Crystal; Symmetry; Case; experiment; Method; Remark; Result
C₂₂H₁₂N₂O₂S; P-1, No. 2; at 3 GPa; C22H12N2O2S (P-1) at ambient pressure: volume 10.21 Å³/atom (173 K, diffraction); SevenNet-l3i5+D3(BJ) (machine-learned potential); -; volume 8.0 Å³/atom
SrMg₂P₂O₈; P-3, No. 147; -; -; AM05; -; electron effective mass 0.48 m_e
Ir2SnB2; I4/mmm; -; -; DFT-r2SCAN; doubtful; lattice constant c 12.06 Å
Cd₃SnSe₂Te₂; R3m, No. 160; -; -; mTASK; -; density of states within about 0.2 eV of the Fermi level 0.111 states/eV per atom
CoTeI; P2₁/m, No. 11; -; -; rev-vdW-DF2; -; lowest optical phonon at the zone centre (negative if imaginary) 86.78 cm⁻¹
YCu2AlGa; I4mm; at 15 GPa; -; DFT-PBEsol; -; density of states within about 0.2 eV of the Fermi level 0.493 states/eV per atom
PbSrPBr; R3m, No. 160; -; -; DFT-r2SCAN; -; electron effective mass 0.27 m_e
Mg3TaAu4; P4/mmm; -; -; MACE-MPA-0 (machine-learned potential); -; volume 17.7 Å³/atom
plutonium selenide; Pm-3m, No. 221; -; -; WC; -; magnetic moment 2.96 μB/atom
Li₂Ba₇Pb₂P₁₂O₄₀; P-1, No. 2; -; volume 14.33 Å³/atom (296 K, diffraction); r2SCAN+rVV10; -; volume 14.1 Å³/atom
B₂Al₂NP₃; P3m1, No. 156; +1% strain along [11-20], no Poisson relaxation; -; r2SCAN+D3(BJ); -; density of states within about 0.2 eV of the Fermi level 0.033 states/eV per atom
NaLiCuF₆; P312, No. 149; -; -; WC; -; "density of states within about 0.4 eV of the Fermi level 0.359 states/eV per atom; spin polarisation near the Fermi level 73.74 %; largest spin moment on one atom 0.466 μB"